Calculated properties

thortveitite (scandium pyrosilicate) in C2/m, no. 12
functional: DFT (PBE)
atomic volume: 11.8 Å³ per atom
expt.: volume = 11.47 Å³/atom (diffraction)

ZnPtF6 in R-3, -0.5% uniaxial strain along [11-20]
functional: DFT (PBEsol)
theoretical band gap: 2.14 eV

indium chromium bromide (InCrBr3) in P21/c, no. 14, -0.5% (001) biaxial strain
functional: rev-vdW-DF2
remark: doubtful: the gap is so narrow that the bands may be inverted
harmonic average of the effective mass of holes over crystal directions: 1.505 m0

Br2 Cl1 Ge3 I6 Rb3 in Cm, no. 8, -0.75% (001) biaxial strain
functional: DFT (PBEsol)
cell parameter a: 13.35 Å
lattice constant b: 8.193 Å
unit cell dimension c: 10.06 Å
density ρ: 4.329 g/cm³
⟨dNN⟩: 2.866 Å
min. Br–1NN distance: 2.533 Å

Sr2HfZrO6 in Amm2
functional: DFT (PBE)
cell parameter a: 8.308 Å
lattice constant b: 5.872 Å
unit cell dimension c: 5.904 Å
density ρ: 6.237 g/cm³
⟨dNN⟩: 2.184 Å
min. Zr–1NN distance: 2.047 Å

sodium lithium fluoride (NaLi2F3) in Immm, no. 71, at 1.5 GPa
functional: HSE06@PBE
theoretical minimum direct band gap: 9.956 eV

palladium iridium silicide (PdIrSi) in P-62m, no. 189
functional: PET-OMat-S (machine-learned potential)
remark: without LO-TO splitting
maximum zone-center phonon frequency (no LO-TO splitting): 378 cm⁻¹

scheelite hafnium germanate, +1.5% (001) biaxial strain
functional: DFT (PBEsol)
avg. in-plane stress (+ = tension): 7.123 GPa

B2 La1 O6 Sc1 in R-3, no. 148
functional: vdW-DF-C09
atomic volume: 11.7 Å³ per atom

As1 P1 Pb1 Zn1 in I212121, no. 24
functional: DFT-LDA
atomic volume: 24.7 Å³ per atom

Al1 As1 In2 Sb2 in P3m1, no. 156, lattice parameters set to In2GaAsSb2 values
functional: HSE06 hybrid DFT
theoretical band gap: 0.00 eV

Sr2ZrSnO6 in I4/m, on the lattice of Ba2ZrSnO6
functional: DFT (PBE)
remark: doubtful
harmonic average of the effective mass of holes over crystal directions: 2.199 m0

ordered Hf0.25Zr0.5Ti0.25Si in Pm, no. 6, +1% (001) biaxial strain
functional: DFT (PBE)
density of states within about 0.2 eV of the Fermi energy: 0.282 states/eV per atom
E_strain: 2.656 meV atom⁻¹
avg. in-plane stress (+ = tension): 2.593 GPa

lanthanum silver gold oxide (La3AgAu2O6) in C2/m, no. 12
functional: LAK
theoretical band gap: 3.06 eV

In2GaP3 in Imm2, +1.6% uniaxial strain along [010]
functional: PBEsol+D3
effective mass of electrons: 0.07 m0

zirconium titanium nitride (ZrTi2N3) in P-3m1, no. 164, -1.5% (10-10) biaxial strain
functional: DFT (PBEsol)
unit cell dimension c: 7.378 Å
density ρ: 6.373 g/cm³
⟨dNN⟩: 2.126 Å
min. N–1NN distance: 2.106 Å
distance from nitrogen to the furthest atom in its first coordination sphere: 2.233 Å
out-of-plane strain normal to (10-10): 1.051 %

HfZrGeSiO8 in I-4, +1.6% biaxial strain in the (001) plane
functional: DFT (PBE)
effective mass of electrons: 1.67 m0

Cs4TlVP4 in I222
functional: r2SCAN meta-GGA
theoretical band gap: 0.57 eV

Na1 S1 Se1 Ta1 in P-6m2, no. 187
functional: DFT (PBEsol)
theoretical band gap: 0.53 eV

B20 osmium monosilicide, +1% (111) biaxial strain
functional: B3LYP
theoretical band gap: 1.52 eV
expt.: unstrained OsSi (cubic, P213): band gap = 0.34 eV

Sr3Mn2O7 in I4/mmm
functional: DFT (PBEsol)
largest local spin magnetic moment μ_spin: 2.587 Bohr magnetons

B1 Eu2 I1 O3 in P21/c, no. 14
functional: PBE+U
cell parameter a: 4.505 Å
lattice constant b: 9.483 Å
unit cell dimension c: 13.08 Å
cell angle beta (conventional cell): 100.3 °

niobium titanium oxide (NbTiO4) in P21/c, no. 14
functional: PBE+U
total magnetic moment per atom: 0.16 μB per atom

HfZrN2 in P4/mmm, +0.8% biaxial strain in the (001) plane
functional: r2SCAN meta-GGA
remark: without LO-TO splitting
maximum zone-center phonon frequency (no LO-TO splitting): 524 cm⁻¹